First-principles data

[PBEsol] Au2CuIn intermetallic [P3m1]: E_f = 0.07 eV/atom
[PBE] tantalum zirconium nitride TaZr2N3 [I4/mmm], ε_[100] = +4.5%, uniaxial: electronic DOS in a window of about ±0.2 eV centered on the Fermi energy = 0.390 states/eV per atom
[MACE-MPA-0+D3(BJ) (machine-learned potential)] Ca2 O4 Si1 [P2_1/c], ε_[100] = -4.5%, uniaxial: strain energy = 9.670 meV/atom, σ (uniaxial, tension positive) = -4.870 GPa
[rVV10] ordered Sn0.125Ge0.875Te [Cm]: mean bond length between the Te site and its 3 nearest neighbours = 2.921 angstrom
[PBEsol] Au4InSn intermetallic [R3]: average volume per atom = 19.5 Å³ per atom
[PW91] C1 Ge4 [Imma], in the Si4C lattice: electronic DOS in a window of about ±0.2 eV centered on the Fermi energy = 0.184 states/eV per atom
[r²SCAN] half-Heusler TiCoSb, P = 2 GPa (remark: without LO-TO splitting): highest-frequency Γ mode without LO–TO splitting = 268 cm-1; vs measured: TiCoSb (half-Heusler, F-43m) at ambient pressure: highest zone-centre phonon 264 cm⁻¹ (300 K, Raman spectroscopy)
[HSEsol] zinc-blende Si0.5Ge0.5 [F-43m], +3.6% biaxial (110) strain at constant perpendicular cell length: calculated Eg = 0.90 eV; vs measured: Si0.5Ge0.5 (alloy, amorphous): optical gap 1.43 eV (film, hydrogenated a-Si,Ge:H, about 50 at.% Ge, magnetron sputtered, Tauc plot)
[r2SCAN+rVV10] zinc-blende InSb [F-43m]: E_f = -0.20 eV/atom; vs measured: formation enthalpy -30.5 kJ/mol (298.15 K)
[PBE] ordered Ga0.5Al0.5P [P3m1]: directionally averaged hole effective mass (harmonic mean) = 0.312 m_0
[PBE+SOC] Ga3N2Sb [P3m1], on the lattice of Ga3N2As: calculated Eg = 0.00 eV
[PBE0@PBE] Cd3 Ge1 In2 O8 [Cm], ε_[100] = -3%, uniaxial: calculated Eg = 2.50 eV
[r²SCAN] BaY2Mn2O7 [I4/mmm]: maximum atom-resolved spin moment = 3.780 Bohr magnetons
[SevenNet-0 (machine-learned potential)] ordered Sc0.5Ga0.5N [P3m1]: minimum optical phonon frequency ω_min at the Γ point (imaginary modes negative) = 133.4 cm-1
[PBEsol] In3GaPSb2As [Pmm2], -3% uniaxial strain along [001], other dimensions held: calculated Eg = 0.00 eV
[PBEsol] K3Mo2O7I [P63/mmc]: average volume per atom = 19.4 Å³ per atom
[EAM (force field)] Fe6PtNi intermetallic [P4/mmm] (remark: doubtful: it relaxed to a cell whose proportions differ from the given one's by over 8%): bulk modulus B = 193 GPa
[r²SCAN] Mg6SSe5 [R3]: average volume per atom = 25.7 Å³ per atom
[PBEsol] lead zirconium titanium oxide Pb3ZrTi2O9 [P4mm], biaxial ε∥ = +1.5%, (001) plane: cell length a = 4.013 angstrom, c-axis lattice parameter = 12.30 angstrom, density ρ = 7.986 g cm⁻³, mean nearest-neighbor separation = 2.057 angstrom, shortest bond length from Pb to its first coordination sphere = 2.504 angstrom, longest Pb bond length in the first coordination shell = 2.863 angstrom
[r²SCAN] FePI [Pmn21], -1% uniaxial strain along [010]: strain energy = 0.531 meV/atom, σ (uniaxial, tension positive) = -0.896 GPa
[HSE06@PBE] cubic Ba2BiTaO6 [Fm-3m], ε_[001] = -1.5%, uniaxial: calculated Eg = 3.80 eV; vs measured: Ba2BiTaO6 (R-3): band gap 3.2 eV (film, 40 nm, optical absorption)
[LDA] Al3 B2 N6 Y1 [Cm]: E_f = -1.37 eV/atom
[PBEsol] Hf1 O6 Si1 Zr1 [P3m1]: me* = 1.38 m_0
[r²SCAN] scandium lutetium aluminum oxide ScLuAl2O6 [I-42m]: E_f = -3.51 eV/atom
[r²SCAN] InSbNi2O6 [R3]: calculated Eg = 1.38 eV
[PBE] NiMo intermetallic [P4/mmm]: mean ρ0 × λ over crystal directions = 5.541 10⁻¹⁶ Ω m², ρλ figure of merit for basal-plane transport = 4.879 10⁻¹⁶ Ω m², ρ × λ parallel to the c axis = 7.605 10⁻¹⁶ Ω m², ν (Hill average) = 0.330, vL (polycrystal) = 6.053 km/s, S-wave velocity of the polycrystalline material = 3.049 km/s
[PBE] spinel CdCr2S4 [Fd-3m], spins alternating (001) planes: calculated Eg = 1.12 eV; vs measured: CdCr2S4 (spinel, Fd-3m): optical gap 1.6 eV (300 K, approximate)
[PET-OMat-S (machine-learned potential)] ordered PtNiGe0.5Si1.5 [Pm] (remark: without LO-TO splitting): highest-frequency Γ mode without LO–TO splitting = 381 cm-1
[LDA] Cs2AgInCl6 double perovskite [Fm-3m], uniaxial ε_[111] = +2%, ε⊥ = 0: calculated lowest direct bandgap = 0.668 eV
[CHGNet 0.3.0 (machine-learned potential)] WTe2, sheet (remark: without LO-TO splitting): highest-frequency Γ mode without LO–TO splitting = 184 cm-1
[SevenNet-l3i5 (machine-learned potential)] magnesium tin hydride MgSnH3 [Cmcm], P = 8 GPa (remark: doubtful: it relaxed to a cell whose proportions differ from the given one's by over 8%): average volume per atom = 10.6 Å³ per atom
[PBE+D3(BJ)] S2 Se2 Ta1 W1 [P3m1]: E_f = -0.86 eV/atom